DFT results

Mo₂(NH₃)₃Cl₆ [Cm] | r2SCAN+rVV10 | density 2.68 g/cm³ | energy above competing phases 20 meV/atom | cohesive energy 3.59 eV/atom
RaSrI₄ [P2₁] | HSEsol | energy above competing phases 29 meV/atom
alpha-vanadium(V) oxide | DD-r2SCANH | excess of the least direct gap over the band gap by DD-r2SCANH 0.35 eV
BaTiWN₄ [I-4] | hybrid DFT (HSE06) | theoretical least direct gap 3.14 eV | density 5.21 g/cm³ | energy above competing phases 22 meV/atom
cristobalite silicon dioxide [P4₁2₁2] | r2SCAN0 | theoretical band gap 8.7 eV [measured: SiO2 (quartz, P3121): band gap = 9.0 eV (approximate)]
Ca₆PtPbN₂ [Fm-3m] | DFT (r2SCAN) | bulk modulus 62 GPa
K₃BiBr₃Cl₃ [Pc] | r2SCAN with spin-orbit coupling | band gap with spin-orbit coupling in r2SCAN 3.13 eV
bismuth oxide bromide [R-3m], no spin | DFT-PBE | volume 26 Å³/atom [measured: BiOBr (P4/nmm): volume = 20.64 Å³/atom (diffraction)]
CoICl [Cc] | r2SCAN+U+rVV10 | formation energy -0.6 eV/atom
In₂AlAs₃ [I-4m2] | r2SCAN+rVV10 | formation energy -0.4 eV/atom
RbBaAlF6 [F-43m] | DD-r2SCANH with spin-orbit coupling | excess of the least direct gap over the band gap by DD-r2SCANH 0.00 eV
Heusler Co₂FeSn | DFT (r2SCAN) | density 9.17 g/cm³ | energy above competing phases 59 meV/atom | cohesive energy 4.40 eV/atom | states at Fermi level 0.14 per eV per atom
Li₄Mn₃CrO₈ [C2/m] | PBEsol+DMFT at 600 K | magnetic ions' share of the states at the poorer edge of the gap by DMFT, taken as 0 if there is no gap or a wide band sets it 52 % | mean lasting moment of the Mn atoms by DMFT 3.9 μB
CsPdIO₅ [Imma] | r2SCAN+rVV10 | magnetic moment 0.0 μB/atom
BaTeO3 [P21/m] | hybrid DFT (HSE06) | theoretical least direct gap 3.90 eV [measured: smallest direct gap = 3.8 eV (powder, diffuse reflectance)]
Li₃Nd₂LuS₆ [P-3m1] | DFT (r2SCAN) | volume 21 Å³/atom
Hf₃Ga₁₁ [P4/mmm] | DFT-PBE | energy above competing phases 23 meV/atom
Ca(OH)₂·5H₂O [P1] | DFT (r2SCAN) | formation energy -1.3 eV/atom
K₂LiMnF₆ [C2/m] | r2SCAN+U | formation energy -3.0 eV/atom
boron subphosphide [R-3m] | diffusion Monte Carlo on cohesion (with LDA's fixed nodes, against r2SCAN) | correction by diffusion Monte Carlo to the cohesive energy -0.13 eV per atom
K2CrMnAs2 [Pccm] | DFT (r2SCAN) | formation energy -0.5 eV/atom
Re₃S₃I₂Cl [P-1] | DFT-PBE | density 4.56 g/cm³ | cohesive energy 4.57 eV/atom
Bi₂TeO₆ [P2₁/c] | DFT (r2SCAN) | density 8.92 g/cm³ | cohesive energy 3.92 eV/atom
LiScS₂ [P4/mmm] | DFT (r2SCAN) | density 2.76 g/cm³ | energy above competing phases 112 meV/atom | cohesive energy 4.79 eV/atom
FeClF₂ [C222₁] | r2SCAN+U | density 3.65 g/cm³ | energy above competing phases 67 meV/atom
ZrCoAl2 [Cmcm] | DFT (r2SCAN) | density 5.44 g/cm³ | energy above competing phases 23 meV/atom | cohesive energy 4.94 eV/atom | states at Fermi level 0.51 per eV per atom
niobium dioxide [P2₁/c] | DFT (r2SCAN) | formation energy -2.8 eV/atom [measured: NbO2 (I41/a): formation enthalpy = -795 kJ/mol (298 K)]
SrAlGe [P6₃/mmc] | DFT (r2SCAN) | shear modulus 38 GPa | Young's modulus 92 GPa
Ca2ThP2 [R-3m] | r2SCAN+rVV10 | formation energy -1.3 eV/atom
cuprous cyanide [R3m] | DFT (r2SCAN) | formation energy 0.4 eV/atom [measured: CuCN (phase not stated): formation enthalpy = 96.2 kJ/mol (298 K)]
CuTiO3 [P4/nmm] | r2SCAN+rVV10 | density 4.41 g/cm³ | energy above competing phases 272 meV/atom | cohesive energy 5.59 eV/atom
Cu₂CdSe₆ [P2₁/c] | DFT (r2SCAN) | theoretical band gap 0.0 eV